Simulation summary

Task: estimate the EAM (force field) result for Fe5Co3Ni2 (Cmmm).
Answer: cell volume per atom 11.4 A^3/atom

In the lab, unstrained GaN (zinc blende, F-43m) shows an electronic permittivity of 5.35 (single crystal, 300 K).
Q: What does DFT (r2SCAN) give for zinc-blende GaN (+1.2% biaxial strain in the (001) plane)?
A: The orientationally averaged electronic relative permittivity ε_r,∞ is 5.556.

Q: What does HSE06@PBE give for SiP2O7 (P63/m) (started as P63/m)?
A: The computed bandgap is 8.13 eV.

Q: What does SevenNet-l3i5 (machine-learned potential) give for NbMo2Se4 (C2/m) (+3% uniaxial strain along [001])?
A: The energy difference ΔE with respect to the unstrained lattice is 1.033 meV/atom and the uniaxial stress (tension positive) is 0.486 GPa.

When unstrained NiCu2Zn (P4/mmm) is measured, the volume is 12.01 Å³/atom (diffraction).
Task: estimate the DFT (PBEsol) result for NiCu2Zn (P4/mmm) (-3% uniaxial strain along [001]).
Answer: cell volume per atom 11.4 A^3/atom

Q: What does MACE-MPA-0 (machine-learned potential) give for ordered W0.8Mo0.2C (Cm)?
A: The cell volume per atom is 10.2 A^3/atom.

Q: What does DFT (PBE) give for HfNb3WC5 (R3m) (+1% biaxial strain in the (0001) plane)?
A: The D(E) averaged from about 0.2 eV below to about 0.2 eV above E_F is 0.307 states/eV per atom.

Task: estimate the HSE03 result for CrMo3O12 (Pm).
Answer: computed bandgap 2.01 eV

Q: What does DFT (PBEsol) give for a 2D form of GeSe (+2% uniaxial strain in its plane, at right angles to a shortest lattice vector)?
A: The ionisation energy is 4.30 eV.

Task: estimate the PBE0@PBE result for ordered Ge0.25Si0.75O2 (P3) (-2% biaxial strain in the (11-20) plane).
Answer: computed bandgap 7.44 eV

In experiments on unstrained SnO2 (P42/mnm), the bulk modulus is 212.3 GPa (single crystal, 298 K, ultrasonic pulse superposition).
Q: What does PET-OMat-S (machine-learned potential) give for fluorite-type SnO2 (on the lattice of ZrO2)?
A: The incompressibility is 207 GPa.

Task: estimate the revPBE result for CdGeAs2 (Pmn21) (remark: doubtful: it includes the strain energy of another functional's geometry).
Answer: energy relative to the ordered I-42d structure 52.34 meV/atom

Task: estimate the DFT (PBEsol) result for LiCrTe2 (P-3m1).
Answer: cell volume per atom 22.2 A^3/atom

Q: What does DFT (r2SCAN) give for VSiC2 (P3m1)?
A: The D(E) averaged from about 0.4 eV below to about 0.4 eV above E_F is 0.448 states/eV per atom.

As measured, SiP2 (Pnma) has an optical gap of 2.06 eV (5.5 K, A-exciton photoluminescence).
Q: What does rSCAN give for cubic SiP2?
A: The computed bandgap is 0.00 eV.

Task: estimate the DFT (LDA) result for SbScS3 (R3c) (at 0.5 GPa).
Answer: computed min. direct gap 1.290 eV

Task: estimate the DFT (PBE) result for B5N2P3 (Imm2) (+3% biaxial strain in the (010) plane, other dimensions held).
Answer: average nearest-neighbor distance 1.751 Å, minimum distance from B to its nearest neighbors 1.604 Å and maximum first-shell bond length around boron 1.967 Å

Task: estimate the SevenNet-0 (machine-learned potential) result for TiAg3 (Pm-3m).
Answer: lowest zone-center optical phonon frequency (negative if imaginary) 101.0 cm^-1

Q: What does DFT (PBEsol) give for SbBN2 (Pmmn) (at 1.5 GPa)?
A: The D(E) averaged from about 0.2 eV below to about 0.2 eV above E_F is 0.272 states/eV per atom.

Q: What does DFT (PBE) give for Ga4Al4N7As (Pm) (+1.6% uniaxial strain along [100])?
A: The cell volume per atom is 12.6 A^3/atom.

Task: estimate the PET-OMat-S (machine-learned potential) result for Mg4SeTe3 (P3m1) (+1.5% biaxial strain in the (0001) plane, other dimensions held).
Answer: energy difference ΔE with respect to the unstrained lattice 3.675 meV/atom and average in-plane normal stress (+ tensile, − compressive) 1.172 GPa

Q: What does DFT (PBEsol) give for GeSi5 (C2/m) (on the lattice of SnSi5)?
A: The average nearest-neighbor distance is 2.419 Å and the avg. NN distance at the Ge site (4 neighbors) is 2.460 Å.

Q: What does MACE-MPA-0 (machine-learned potential) give for TiMoN2 (P-3m1)?
A: The elastic tensor component C44 is 136.7 GPa, the Poisson's ratio (Voigt–Reuss–Hill average) is 0.302, the longitudinal sound speed in the polycrystalline material is 8.977 km s⁻¹, the polycrystalline shear wave velocity is 4.784 km s⁻¹ and the elastic Debye temperature θ_D is 740.8 K.

Task: estimate the DFT (r2SCAN) result for NiZnSe2 (R-3m) (-0.8% biaxial strain in the (0001) plane).
Answer: D(E) averaged from about 0.2 eV below to about 0.2 eV above E_F 0.635 states/eV per atom, Fermi-surface average of v_F 4.881 10⁵ m/s, energy difference ΔE with respect to the unstrained lattice 1.032 meV/atom and average in-plane normal stress (+ tensile, − compressive) -1.291 GPa

Q: What does MACE-MPA-0 (machine-learned potential) give for Ba2SrSn3O9 (Cmmm) (remark: without LO-TO splitting)?
A: The highest phonon wavenumber at q = 0 (without LO–TO splitting) is 695 cm^-1.

Task: estimate the HSE06@PBE result for Cd2HgS3 (I-4m2) (+1% biaxial strain in the (001) plane) (remark: doubtful: the k-mesh, or the interpolation on it, may be too coarse).
Answer: computed bandgap 1.31 eV

Task: estimate the PBE+D3(BJ) result for P-AuBr (+2.4% biaxial strain in the (001) plane).
Answer: lowest zone-center optical phonon frequency (negative if imaginary) 22.93 cm^-1, orientationally averaged electronic relative permittivity ε_r,∞ 5.958 and zero-frequency electronic refractive index (directional average) 2.441

Task: estimate the EAM (force field) result for Co2Ni (Cm) (remark: without LO-TO splitting).
Answer: highest phonon wavenumber at q = 0 (without LO–TO splitting) 317 cm^-1

Q: What does revPBE give for MnCl2 (C2/m)?
A: The computed bandgap is 1.99 eV.

Task: estimate the optB88-vdW result for K2IrF6 (P-3m1).
Answer: D(E) averaged from about 0.2 eV below to about 0.2 eV above E_F 0.741 states/eV per atom, spin polarization ratio near the Fermi energy -97.50 % and maximum local spin moment 0.662 Bohr magnetons

Task: estimate the DFT (PBE) result for PdFe2 (Fmmm) (on the lattice of MnFe2).
Answer: average nearest-neighbor distance 2.357 Å and avg. NN distance at the Pd site (8 neighbors) 2.474 Å

Task: estimate the DFT (PBEsol) result for KPbCl3 (Pm-3m).
Answer: conduction-band effective mass 0.25 m_0